Simulation summary

According to DFT (LDA), HfAsP [P4/nmm] has a V/N of 16.6 A^3/atom. According to DFT-PBEsol, Ti3Ir2NiGa2Al [Amm2] has a mean density of states in a window of roughly ±0.2 eV centred on EF of 0.386 states/eV per atom, a G_Hill of 92.30 GPa, a polycrystalline Young's modulus (Hill) of 237.9 GPa, a Poisson's ratio (Hill) of 0.289, a longitudinal acoustic velocity (polycrystalline average) of 5.667 km s⁻¹ and a transverse acoustic velocity vT in polycrystalline form of 3.089 km s⁻¹. At the DFT-PBEsol level, RhPt5 [Cmmm] (under biaxial strain of -3% in the (010) plane) shows a computed band gap of 0.00 eV. At the DFT-HSE06 level, A15 V3Sn [Pm-3n] (uniaxial [110] strain of -0.5%) (remark: without LO-TO splitting) shows an ω_max(Γ) of 270 cm⁻¹. According to LAK, HfIr2Ga [I4/mmm] has a mean density of states in a window of roughly ±0.2 eV centred on EF of 0.197 states/eV per atom and an avg. Fermi velocity vF of 9.749 10⁵ m/s. According to r2SCAN+rVV10, β-silicon nitride [P6_3/m] (under biaxial strain of +1.5% in the (0001) plane) has a V/N of 10.6 A^3/atom. Experimentally, unstrained Si3N4 (P63/m) has a volume of 10.39 Å³/atom (200 K, diffraction). According to r2SCAN+D3(BJ), Sb2Ga2Al3As7 [R3m] has a computed band gap of 0.00 eV. At the DFT-r2SCAN level, BeAg2TiS4 [I-42m] (-3% uniaxial strain along [100], other dimensions held) (remark: without LO-TO splitting) shows an ω_max(Γ) of 500 cm⁻¹. At the HISS level, Ba2Cu2Cd2S5 [C2/m] shows a computed band gap of 2.70 eV. When Ba2Cu2Cd2S5 (C2/m) is measured, the band gap is 2.21 eV (UV-vis diffuse reflectance). At the DFT-HSE06 level, W2Ga [I4/mcm] (remark: without LO-TO splitting) shows an ω_max(Γ) of 345 cm⁻¹. At the r2SCAN+rVV10 level, D022 VNi3 [I4/mmm] shows an ab-plane ρ × λ of 12.51 10⁻¹⁶ Ω m² and a ρ0λ along c of 11.33 10⁻¹⁶ Ω m². At the DFT-r2SCAN level, YScGaN3 [P3m1] (under uniaxial strain of +1.5% in the [1-100] direction, other dimensions fixed) shows a strain energy per atom of 2.674 meV atom⁻¹ and a uniaxial normal stress (compression negative) of 4.927 GPa.